Calculated properties

double perovskite Cs2AgInF6 was studied in PET-MAD-S 1.6 (machine-learned potential), where its E_form equals -2.7 eV atom⁻¹.
Within r2SCAN, an Al-on-Ge substitution (Al_Ge) (site 2 of 3) in ordered WGe0.75Si1.25 (space group Amm2, No. 38) (1 out of 6) is found to have a cell parameter a of 3.246 angstrom, a cell length b of 6.499 angstrom, a unit-cell edge length c of 15.94 angstrom, an avg. dopant–NN distance (10 neighbors) of 2.673 angstrom and a volumetric strain based on volume per atom of -0.123 %.
Within LDA, the (11-20) surface of NbSi2C3 (space group P3m1) (6.3 Å film) is found to have an electron affinity χ of 4.3 eV.
ilmenite-type NaNbO3 was studied in PBE, where its cell parameter a equals 5.382 angstrom, its unit-cell edge length c equals 15.86 angstrom, its volumetric mass density equals 4.103 g/cm3, its avg. NN distance rNN equals 1.997 angstrom and its average nearest-neighbor distance around Na (CN = 6) equals 2.445 angstrom. Experimentally, NaNbO3 (R-3) has a = 5.335, c = 15.611 Å (powder, Powder X-ray Rietveld refinement). Experimentally, NaNbO3 (natroniobite) has a density of 4.4 g/cm³ (natural mineral).
The (11-20) facet of GaAl3N3P (space group P3m1, No. 156) (4.9 Å thin film) was studied in MACE-MPA-0 (machine-learned potential), where its surface energy per unit area equals 1.3 J/m2.
Within PBE, a neutral N interstitial in GeSi2N4 (space group Imma) (28-atom cell) is found to have a max. displacement of host atoms of 0.502 angstrom.
Within LDA, the (010) facet of monoclinic HfO2 (10.4 Å thin film) is found to have an electron affinity χ of 1.5 eV. Experimentally, HfO2 (phase not stated) has an electron affinity of 2.5 eV.
Within r2SCAN, In3AsP2 (space group P4mm) is found to have a DOS near EF (about ±0.4 eV) of 0.350 states/eV per atom.
Within PBEsol, SrAg2Au3 (space group Cmmm, No. 65) is found to have an E_form of -0.4 eV atom⁻¹.
Within PBE+D3(BJ), Sb7AsS12 (space group Pm) is found to have an average nearest-neighbor distance around Sb (CN = 3) of 2.585 angstrom and an average nearest-neighbor distance around As (CN = 3) of 2.442 angstrom.
Within revPBE, the (10-10) surface of InSn (space group P63/mmc) (12.0 Å film) is found to have a DOS near EF (about ±0.2 eV) of 0.571 states/eV per atom.
Within PBE, B3 MgO is found to have a volume per atom of 12 Å^3/atom. Experimentally, MgO (Fm-3m) has a volume of 9.35 Å³/atom (300 K, diffraction).